When cesium auride in Pm-3m is calculated with HSE06@PBE, the theoretical band-gap energy is 1.0 eV. When CsAu (Pm-3m) is measured, the band gap is 2.5 eV. When TiSiC2 in R3m is calculated with PBE, the theoretical band-gap energy is 1.3 eV.